ordered In0.5Ga0.375Al0.125N in P3m1, #156, neutral native indium interstitial, 48-atom simulation cell
functional: LDA
remark: doubtful: the cell, or its vacuum, may be too small for this result
total magnetic moment per cell: 0.084 μ_B
maximum spin magnetic moment on a single atom: 0.018 μ_B

MoPt2, (001)-cut slab, approximately 12 Å thick, with Ag on the outermost Pt sites
functional: GGA-PBEsol
density of electronic states g(E) within roughly 0.2 eV on either side of the Fermi level: 0.724 states/eV per atom

zinc-blende CdS in F-43m, (110) surface, 6.2 Å film
functional: GGA-PBEsol
IP: 5.9 eV
lab value: CdS (phase not stated): ionisation energy 6.7 eV (single crystal, (110) face, 1x1 surface)

TaZrTe2S2 in P2/m, #10
functional: r2SCAN+rVV10
remark: doubtful: it includes the strain energy of another functional's geometry
mixing energy relative to TaZrS4 and TaZrTe4 in the P2/m structure: 25.97 meV atom⁻¹

Mg2SnSiN4 in I-4, (100) surface, 11.8 Å film
functional: HSE06@PBE
calculated minimum direct energy gap: 0.685 eV

Bi4Sb2Te9 in C2/m
functional: HSE06@PBE
calculated energy gap: 0.4 eV

BaMn2Sb2 in I4/mmm, #139, neutral hydrogen in an interstitial position, 25-atom simulation cell
functional: GGA-PBEsol
total magnetic moment per cell: 0.926 μ_B
maximum spin magnetic moment on a single atom: 3.494 μ_B

Cd2TiSnO6 in R3, #146
functional: r²SCAN
remark: doubtful: it includes the strain energy of another functional's geometry
formation energy per atom: -2.1 eV per atom

clinopyroxene magnesium metagermanate (001) surface, 7.7 Å thick film
functional: HSEsol
remark: doubtful: the cells may differ in a second way, such as a distortion that only some of them made, so their differences needn't come from the stated change
calculated minimum direct energy gap: 3.416 eV
lab value: bulk MgGeO3 (Pbca): optical gap 5.68 eV (polycrystal, 295 K, diffuse reflectance)

FeCoAs2 (100) surface in Pmn2_1, #31, 10.2 Å thick film
functional: GGA-PBEsol
remark: doubtful
nearest-neighbor distance averaged over all atoms: 2.270 angstrom
z_max − z_min of the slab's atomic positions: 8.640 angstrom
minimum nearest-neighbour distance: 2.228 angstrom

Pd (palladium), indium at a substitutional site, 1 out of 27
functional: GGA-PBEsol
density of electronic states g(E) within roughly 0.4 eV on either side of the Fermi level: 1.525 states/eV per atom

HfNbC2 (110) surface in P4/mmm, #123, 6.8 Å thick film
functional: GGA-PBEsol
surface energy γ: 1.7 J/m²

NbNO in I41md
functional: GGA-PBEsol
unit-cell parameter a: 3.908 angstrom
lattice parameter c: 10.21 angstrom
calculated density: 5.237 g/cm^3
nearest-neighbor distance averaged over all atoms: 1.934 angstrom
minimum nearest-neighbour distance: 1.921 angstrom

Si2Ge3C7 in Cm, #8
functional: LDA
remark: doubtful: it includes the strain energy of another functional's geometry
formation energy per atom: 0.7 eV per atom

ordered W0.5Mo1.5N in Imm2, #44
functional: PET-OMAD-S (machine-learned potential)
formation energy per atom: -0.4 eV per atom

SrNiO2 (001) surface in Cmcm, #63, 7.4 Å thick film
functional: r²SCAN
maximum spin magnetic moment on a single atom: 1.365 μ_B

TaIrSi2 (100) surface in Pmn2_1, #31, 10.3 Å thick film
functional: GGA-PBEsol
vacuum work function: 4.6 eV

SiSSe in P3m1, sheet, 2 layers
functional: LDA
calculated energy gap: 0.4 eV

CsRbSnI6 in F-43m, #216, neutral cesium-on-rubidium antisite, 36-atom simulation cell
functional: GGA-PBEsol
average outward breathing displacement of the defect's nearest neighbours: 0.021 angstrom
maximum host-atom displacement Δr_max: 0.021 angstrom

BaTaS3 in P6_3/mmc, #194, niobium replacing tantalum, with 25% niobium
functional: r2SCAN+rVV10
remark: doubtful
density of electronic states g(E) within roughly 0.4 eV on either side of the Fermi level: 0.239 states/eV per atom

SiC (silicon carbide) in P-6m2, #187, two-dimensional (2D) nanosheet, 2 layers thick
functional: HSE06@PBE
remark: doubtful
IP: 5.3 eV
lab value: SiC (cubic, F-43m): ionisation energy 7 eV (photoemission threshold)

pyrite-type tin dioxide (001) surface in Pa-3, #205, 10.2 Å thick film
functional: GGA-PBEsol
CBM depth below vacuum: 6.7 eV
lab value: SnO2 (P42/mnm): electron affinity 4.45 eV

Cs3KAg2SbBi in Pm, #6
functional: LDA
calculated energy gap: 0.8 eV

ordered NiGe0.5Si0.5 in P2_1/m, #11
functional: optB86b-vdW
remark: doubtful: it includes the strain energy of another functional's geometry
formation energy per atom: -0.4 eV per atom

NbN (niobium nitride) in I4_1md, #109
functional: GGA-PBE
remark: doubtful: it includes the strain energy of another functional's geometry
formation energy per atom: -1.1 eV per atom
lab value: NbN (ε, hexagonal, P63/mmc): formation enthalpy -234 kJ/mol

MoSiC2 in P63mc, (11-20) surface, 7.8 Å film
functional: LDA
density of electronic states g(E) within roughly 0.2 eV on either side of the Fermi level: 0.518 states/eV per atom

ordered TlGaSe0.5Te1.5 in Pma2, #28
functional: r²SCAN
hole effective mass (harmonic mean over directions): 0.402 m₀

TiAl (titanium aluminide) in P-6m2, #187
functional: GGA-PBE
density of electronic states g(E) within roughly 0.2 eV on either side of the Fermi level: 1.208 states/eV per atom
Fermi velocity averaged over the Fermi surface: 3.007 10⁵ m/s

CdI2-type hafnium disulfide, two-dimensional (2D) nanosheet, 1-layer
functional: LDA
IP: 6.5 eV

Fe (iron) in Fm-3m, #225, (111) facet, 3.9 Å thick film
functional: GGA-PBE
remark: doubtful
vacuum work function: 5.1 eV
lab value: Fe (Im-3m): work function 4.81 eV ((111) face)

AlSb (aluminum antimonide), (110) facet, 8.7 Å thick film
functional: RPBE+D3
CBM depth below vacuum: 4.1 eV
lab value: electron affinity 3.65 eV (single crystal, (110) face, photoelectric threshold minus gap)

KRb3Bi8 in P-4m2
functional: r2SCAN+D3(BJ)
calculated energy gap: 0.0 eV